{"compound": "Mn₂SrO₃", "space_group": "Cmmm", "method": "DFT (PBEsol)", "density of states within about 0.2 eV of the Fermi level [states/eV per atom]": 0.366, "spin polarisation near the Fermi level [%]": -38.79, "largest spin moment on one atom [μB]": 3.202}
{"compound": "ordered Ba₀.₅Ca₀.₅GaBi", "space_group": "P2/m", "system": "[100] axis strained by +2.4%, remaining dimensions unchanged", "method": "DFT (PBEsol)", "density of states within about 0.2 eV of the Fermi level [states/eV per atom]": 0.365, "energy relative to the unstrained cell [meV/atom]": 2.175, "uniaxial stress, positive in tension [GPa]": 1.028}
{"compound": "InBSb₂", "space_group": "P4̄m2", "system": "+3% uniaxial strain parallel to [001]", "method": "SCAN", "remark": "doubtful", "density of states within about 0.2 eV of the Fermi level [states/eV per atom]": 0.131}
{"compound": "GaAl2", "space_group": "I4/mmm", "method": "DFT-LDA", "remark": "doubtful", "density of states within about 0.2 eV of the Fermi level [states/eV per atom]": 0.361}
{"compound": "rock salt titanium nitride", "system": "+3% equibiaxial strain in (110), other strain components zero", "method": "DFT-LDA", "density of states within about 0.2 eV of the Fermi level [states/eV per atom]": 0.429, "mean Fermi velocity [10⁵ m/s]": 6.879, "energy relative to the unstrained cell [meV/atom]": 36.19, "mean in-plane stress, positive in tension [GPa]": 19.95}
{"compound": "ordered TiGa₀.₅Al₀.₅", "space_group": "Pmmm", "system": "(001)-plane biaxial strain: +1%", "method": "DFT-LDA", "density of states within about 0.2 eV of the Fermi level [states/eV per atom]": 0.859}
{"compound": "rock-salt HfC", "space_group": "Fm-3m", "method": "revPBE", "density of states within about 0.2 eV of the Fermi level [states/eV per atom]": 0.137}
{"compound": "NiPt₂Co", "space_group": "R3̄m", "method": "SCAN", "density of states within about 0.2 eV of the Fermi level [states/eV per atom]": 0.976, "mean Fermi velocity [10⁵ m/s]": 4.035, "spin polarisation near the Fermi level [%]": -66.91, "largest spin moment on one atom [μB]": 2.044}
{"compound": "Ag₂AuZn", "space_group": "Pmm2", "method": "optB88-vdW", "density of states within about 0.2 eV of the Fermi level [states/eV per atom]": 0.266}
{"compound": "Co₂NiSi₂", "space_group": "P3m1", "method": "DFT (PBE)", "density of states within about 0.2 eV of the Fermi level [states/eV per atom]": 0.824}
{"compound": "Heusler MnNi₂Sb", "method": "DFT (PBE)", "density of states within about 0.2 eV of the Fermi level [states/eV per atom]": 0.544, "mean Fermi velocity [10⁵ m/s]": 4.594, "spin polarisation near the Fermi level [%]": -9.12, "largest spin moment on one atom [μB]": 3.480}
{"compound": "RuCoGeAl", "space_group": "P4mm", "method": "revPBE", "density of states within about 0.2 eV of the Fermi level [states/eV per atom]": 0.349, "mean Fermi velocity [10⁵ m/s]": 4.282, "spin polarisation near the Fermi level [%]": 13.69, "largest spin moment on one atom [μB]": 0.462}
{"compound": "Ga4N2PAs", "space_group": "P3m1", "system": "+2.25% uniaxial strain along [0001]", "method": "DFT (r2SCAN)", "density of states within about 0.2 eV of the Fermi level [states/eV per atom]": 0.075}
{"compound": "RhRu₃Mo₂W₂", "space_group": "Pm", "system": "-1.2% uniaxial strain parallel to [100]", "method": "DFT (r2SCAN)", "density of states within about 0.2 eV of the Fermi level [states/eV per atom]": 0.753, "energy relative to the unstrained cell [meV/atom]": 2.250, "uniaxial stress, positive in tension [GPa]": -3.863}
{"compound": "antifluorite magnesium stannide", "space_group": "Fm3̄m", "method": "optB86b-vdW", "density of states within about 0.2 eV of the Fermi level [states/eV per atom]": 0.081}
{"compound": "BiGaH6", "space_group": "Fm-3m", "method": "DFT (PBEsol)", "density of states within about 0.2 eV of the Fermi level [states/eV per atom]": 0.110}
{"compound": "YHF", "space_group": "F4̄3m", "system": "at a pressure of 12 GPa", "method": "DFT (r2SCAN)", "density of states within about 0.2 eV of the Fermi level [states/eV per atom]": 0.349, "mean Fermi velocity [10⁵ m/s]": 4.950}
{"compound": "GaAuO₂", "space_group": "P4mm", "method": "DFT-LDA", "density of states within about 0.2 eV of the Fermi level [states/eV per atom]": 0.378, "mean Fermi velocity [10⁵ m/s]": 6.631}
{"compound": "GaSb (gallium antimonide)", "space_group": "P4/mmm", "method": "SCAN", "density of states within about 0.2 eV of the Fermi level [states/eV per atom]": 0.524}
{"compound": "Co3NiCu3Ag", "space_group": "P-6m2", "method": "DFT (PBEsol)", "density of states within about 0.2 eV of the Fermi level [states/eV per atom]": 0.831, "spin polarisation near the Fermi level [%]": -61.79, "largest spin moment on one atom [μB]": 1.641}
{"compound": "RuZrBa₂O₆", "space_group": "Fm3̄m", "system": "(001)-plane biaxial strain: -2%", "method": "DFT (PBEsol)", "density of states within about 0.2 eV of the Fermi level [states/eV per atom]": 0.264, "spin polarisation near the Fermi level [%]": -89.73, "largest spin moment on one atom [μB]": 1.053}
{"compound": "VTi₂ZrC₄", "space_group": "Pmmm", "system": "-3.6% equibiaxial strain in (001), other strain components zero", "method": "PBE+SOC", "density of states within about 0.2 eV of the Fermi level [states/eV per atom]": 0.295}
{"compound": "face-centered cubic cobalt", "method": "PW91", "density of states within about 0.2 eV of the Fermi level [states/eV per atom]": 1.186, "mean Fermi velocity [10⁵ m/s]": 3.701, "spin polarisation near the Fermi level [%]": -73.89, "largest spin moment on one atom [μB]": 1.685, "measured": "Co (cubic close-packed (fcc), nanocrystalline, Fm-3m): ordered moment = 1.8 μB (film, 21.6 nm, for Co, 300 K, SQUID magnetometry)"}
{"compound": "GeSb₂Te₄ (GST124)", "space_group": "R3̄m", "method": "DFT (PBEsol)", "remark": "doubtful", "density of states within about 0.2 eV of the Fermi level [states/eV per atom]": 0.322}
{"compound": "Sn₂CuCo", "space_group": "P3̄m1", "system": "(112̄0)-plane biaxial strain: -1.6%", "method": "DFT (PBEsol)", "density of states within about 0.2 eV of the Fermi level [states/eV per atom]": 0.611, "mean Fermi velocity [10⁵ m/s]": 5.657, "energy relative to the unstrained cell [meV/atom]": 5.024}
{"compound": "Bi2RuScO6", "space_group": "R3", "method": "rSCAN", "density of states within about 0.2 eV of the Fermi level [states/eV per atom]": 0.361, "spin polarisation near the Fermi level [%]": -99.98, "largest spin moment on one atom [μB]": 0.776}
{"compound": "PtMg", "space_group": "R3̄m", "method": "DFT (r2SCAN)", "density of states within about 0.2 eV of the Fermi level [states/eV per atom]": 0.412, "mean Fermi velocity [10⁵ m/s]": 8.609, "energy relative to the P213 structure [meV/atom]": 155.8}
{"compound": "PtIrGeSi", "space_group": "Pmn2₁", "method": "DFT (PBEsol)", "density of states within about 0.2 eV of the Fermi level [states/eV per atom]": 0.143}
{"compound": "InBNSb", "space_group": "P3m1", "system": "(0001)-plane biaxial strain: +1.2%", "method": "DFT (PBEsol)", "density of states within about 0.2 eV of the Fermi level [states/eV per atom]": 0.134, "energy relative to the unstrained cell [meV/atom]": 3.297, "mean in-plane stress, positive in tension [GPa]": 2.593}
{"compound": "AgNiCo₂", "space_group": "R3m", "method": "DFT (r2SCAN)", "density of states within about 0.2 eV of the Fermi level [states/eV per atom]": 0.843, "mean Fermi velocity [10⁵ m/s]": 3.490, "spin polarisation near the Fermi level [%]": -68.88, "largest spin moment on one atom [μB]": 1.923}
{"compound": "cubic perovskite strontium cobaltite", "system": "(111)-plane biaxial strain: +2%", "method": "DFT (PBEsol)", "density of states within about 0.2 eV of the Fermi level [states/eV per atom]": 0.678, "spin polarisation near the Fermi level [%]": -74.34, "largest spin moment on one atom [μB]": 1.830, "energy relative to the unstrained cell [meV/atom]": 8.688, "mean in-plane stress, positive in tension [GPa]": 6.484, "measured": "SrCoO3 (cubic perovskite, Pm-3m): ordered moment = 2.5 μB (single crystal, for Co, high-pressure synthesis)"}
{"compound": "Ba2FeTaO6", "space_group": "P4/mmm", "method": "DFT (PBE)", "density of states within about 0.2 eV of the Fermi level [states/eV per atom]": 0.240, "spin polarisation near the Fermi level [%]": -54.92, "largest spin moment on one atom [μB]": 3.491}